Li2FeO3 in Cmc21 (+2% biaxial strain in the (100) plane) was studied in r²SCAN, where its calculated Eg^dir equals 0.913 eV. Within optB88-vdW, Ti2ZrBa3O9 in P4/mmm is found to have a calculated Eg^dir of 1.979 eV. Within GLLB-SC, Ga2InN3 in Cm (-3% uniaxial strain along [010]) is found to have an effective mass of electrons of 0.13 m_0. Mg3SbH3 in Pm-3m was studied in LDA, where its calculated E_gap equals 1.24 eV. Within r²SCAN, ZnCd5S5Se in P31m is found to have an effective mass of electrons of 0.15 m_0. Within GGA-PBEsol, Si5GeN8 in Cc (remark: doubtful: it includes the strain energy of another functional's geometry) is found to have a formation energy of -1.08 eV per atom. Pt6CoNi in P4mm was studied in SevenNet-l3i5 (machine-learned potential) (remark: not the ground state), where its volume equals 14.7 A^3/atom. Ni2Ru3 in P-3m1 was studied in GGA-PBEsol (remark: doubtful: it includes the strain energy of another functional's geometry), where its formation energy equals 0.62 eV per atom. Ta3CN2 in C2/m (+1% uniaxial strain along [100]) was studied in GGA-PBEsol, where its volume equals 10.7 A^3/atom. When Cu (Fm-3m) is measured, the bulk modulus is 137.1 GPa (300 K, ultrasonic pulse-echo). Within r²SCAN, fcc Cu is found to have a bulk modulus of 162 GPa. Within GGA-PBEsol, Ti3NbB4 in Pm (-3.6% biaxial strain in the (010) plane, other dimensions held) is found to have a calculated E_gap of 0.00 eV. Within PW91, MoTiSi2 in P-6m2 is found to have a volume of 15.1 A^3/atom. BiCu2S3 in P2_1/c was studied in PET-OMat-S (machine-learned potential), where its formation energy equals -0.21 eV per atom. As measured, SnNiCu2 (alloy, Fm-3m) has a formation enthalpy of -56.39 kJ/mol (298 K, tin solution drop calorimetry). SnNiCu2 in Pmmn was studied in GGA-PBE, where its formation energy equals -0.02 eV per atom. TaVO5 in Cmcm was studied in GGA-PBEsol (remark: doubtful), where its mh* (harmonic average over directions) equals 2.249 m_0. TaAlCr2Se6 in R3 was studied in MACE-MPA-0 (machine-learned potential), where its Hill shear modulus equals 39.82 GPa, its Hill Young's modulus EH equals 97.99 GPa, its elastic stiffness constant C11 equals 120.8 GPa, its elastic stiffness constant C12 equals 37.93 GPa, its elastic stiffness constant C13 equals 34.98 GPa and its elastic stiffness constant C33 equals 92.27 GPa. Experimentally, unstrained BN (zincblende, F-43m) has a band gap of 6.4 eV (300 K). Within HSE06@PBE, cubic BN (+2% biaxial strain in the (001) plane) is found to have a calculated E_gap of 5.33 eV. AlGa4InN6 in P3m1 (-3% uniaxial strain along [0001]) was studied in GGA-PBEsol, where its mh* (harmonic average over directions) equals 0.679 m_0, its ΔE vs. the undeformed cell equals 10.98 meV atom⁻¹ and its σ (uniaxial, tension positive) equals -9.582 GPa. Ge3SO6 in Cmcm (at 4 GPa) was studied in rev-vdW-DF2, where its unit-cell edge length a equals 9.753 Å, its unit cell dimension b equals 10.25 Å, its cell length c equals 5.448 Å, its density equals 4.217 g/cm^3, its average nearest-neighbor distance ⟨dNN⟩ equals 1.754 Å and its shortest Ge–neighbor distance in the first coordination shell equals 1.980 Å. Mo2WHfN4 in C2/m (+3% biaxial strain in the (001) plane) was studied in r²SCAN, where its average DOS within approximately ±0.2 eV of the Fermi level equals 0.358 states/eV per atom, its ΔE vs. the undeformed cell equals 40.83 meV atom⁻¹ and its average in-plane stress (tensile positive) equals 19.87 GPa. CdHfO3 in Pm-3m was studied in r²SCAN (remark: doubtful), where its average DOS within approximately ±0.2 eV of the Fermi level equals 0.023 states/eV per atom. Within GGA-PBEsol, NbTaAl2Pb4O12 in I4/mmm (remark: doubtful) is found to have an effective mass of electrons of 0.41 m_0. Within RPBE, a sheet of SnMoSe4 is found to have a vacuum work function of 5.20 eV. Within GGA-PBE, Ag2Cd3 in P4/mmm is found to have a volume of 19.8 A^3/atom.